Computed values

AM05 gives HfZrTi2O8 in Cmm2, #35 (+1% uniaxial strain along [100]) a hole mass (harmonic mean over directions) of 2.672 m_e, an energy relative to the unstrained cell of 1.171 meV/atom and a uniaxial stress, positive in tension of 3.692 GPa.
DFT-PBE predicts that LuTaP2Cl2 in R-3m, #166 (at 6 GPa) has a volume of 18.5 Å³ per atom.
DFT-PBE predicts that In3PAs2 in Imm2, #44 has a volume of 28.5 Å³ per atom.
DFT-r2SCAN predicts that ZrTa6C7 in R-3m, #166 (at 8 GPa) has a theoretical band gap of 0.00 eV.
optB88-vdW gives Ta2Mo3Co3 in Amm2, #38 a density of states within about 0.2 eV of the Fermi level of 1.261 states/eV per atom.
DFT-PBEsol predicts that NbTiCN in R3m, #160 has a density of 6.775 g/cm³, a mean distance to the nearest neighbour of 2.146 Å, a lattice constant a of 3.060 Å, a lattice constant c of 15.12 Å and a mean distance from the Nb site to its 6 nearest neighbours of 2.198 Å.
DFT-PBE gives MnP-type PdGe in Pnma a volume of 16.8 Å³ per atom. In experiments on it, the volume is 15.75 Å³/atom (diffraction).
rigid-ion Morse (force field) predicts that SnGeO4 in I-4m2, #119 has a bulk modulus of 200 GPa.
TPSS gives KScZr2O6 in Amm2, #38 a hole mass (harmonic mean over directions) of 1.803 m_e.
PET-MAD-S 1.6 (machine-learned potential) gives InGaAlN3 in P3m1 (remark: without LO-TO splitting) a top optical phonon of 773 cm⁻¹.
DFT-PBEsol predicts that Na4CdTl3 in P-4m2 (-2% biaxial strain in the (100) plane) has a density of states within about 0.2 eV of the Fermi level of 0.268 states/eV per atom.
DFT (LDA) predicts that TiSi5N8 in F-43m, #216 has a hole mass (harmonic mean over directions) of 0.855 m_e.
DFT-PBEsol predicts that Li2TaNbO6 in R3, #146 (at 4 GPa) has a hole mass (harmonic mean over directions) of 2.173 m_e.
rev-vdW-DF2 predicts that AlB3N4 in Pmm2, #25 has a lattice constant a of 2.644 Å, a lattice constant b of 6.653 Å, a lattice constant c of 4.713 Å, a density of 2.312 g/cm³ and a mean distance to the nearest neighbour of 1.502 Å.
DFT-r2SCAN gives calcite-type VBO3 in R-3c (spins ferromagnetic) (remark: doubtful: it includes the strain energy of another functional's geometry) an energy of formation of -2.67 eV per atom.
PET-OMAD-S (machine-learned potential) predicts that NbMoS3 in P21/m, #11 (+2.25% shear strain between [001] and [010]) has an energy relative to the unstrained cell of 1.271 meV/atom and a shear stress of 1.155 GPa.
WC predicts that In3PSb2 in P3m1, #156 has a density of states within about 0.2 eV of the Fermi level of 0.057 states/eV per atom.
vdW-DF gives MgZn2O3 in Imm2, #44 a mean electron mass of 0.25 electron masses.
PBE+D3(BJ) predicts that CdHgBr4 in P-4m2, #115 (-0.75% biaxial strain in the (001) plane) has a volume of 33.0 Å³ per atom.
r2SCAN+rVV10 gives Sr2HfGeO6 in Fm-3m, #225 a hole mass (harmonic mean over directions) of 1.176 m_e, a shear modulus (Hill average) of 116.5 GPa, a Young's modulus (Hill average) of 290.9 GPa, an elastic constant C11 of 352.5 GPa and an elastic constant C12 of 112.7 GPa.
DFT-r2SCAN predicts that Ga3AsSb2 in I-4m2, #119 (remark: without LO-TO splitting) has a top optical phonon of 248 cm⁻¹.
WC predicts that CoFe in P-6m2, #187 has a net moment of 1.98 μB per atom. Experiment gives CoFe (CsCl type (B2), Pm-3m) a saturation moment per atom of 2.35 μB (atomically ordered).
DFT-PBE predicts that NaLiClBr in R3m (at 0.5 GPa) has a lowest optical phonon at the zone centre (negative if imaginary) of 83.70 cm⁻¹, a mean electronic relative permittivity of 2.924, a long-wavelength refractive index (mean over directions) of 1.710 and a birefringence (extraordinary less ordinary index) of -0.012.
DFT-PBEsol gives TiSi3O8 in C2, #5 a density of 2.087 g/cm³, a mean distance to the nearest neighbour of 1.637 Å, a lattice constant a of 7.377 Å, a lattice constant b of 7.575 Å, a lattice constant c of 7.407 Å and a β of the conventional cell of 90.00 °.